Calculated properties

Calculations on ZrAs2O7 (P21/c) with DD-r²SCANH with spin-orbit coupling yield a calculated energy band gap of 8.3 eV.

Calculations on TiNI (No. 166) with r²SCAN+D4 yield a formation energy from the elements of -1.3 eV per atom.

Calculations on GdOBr (No. 59) with r²SCAN+rVV10 yield a volume of 24 Å^3/atom.

Calculations on a (0001)-oriented Ir3Ho5 surface (No. 193) with DFT-r2SCAN yield a specific surface energy of 1.1 J/m².

Calculations on hcp Al (No. 194) with DFT-r2SCAN yield a volume of 16 Å^3/atom. Experiment gives Al (Fm-3m) a volume of 16.60 Å³/atom (diffraction).

Calculations on a (10-12)-oriented GaAcGe surface (No. 194) with DFT-r2SCAN yield a WF of 3.6 eV.

With DFT-r2SCAN, we obtain for the (010) surface of KNb2S4 (Pmm2) a specific surface energy of 0.4 J/m².

With DFT-r2SCAN, we obtain for GaVCo2 (No. 225) a formation energy from the elements of -0.3 eV per atom. In experiments on GaVCo2 (Fm-3m), the formation enthalpy is -113.6 kJ/mol (powder, 298 K, high-temperature direct synthesis calorimetry).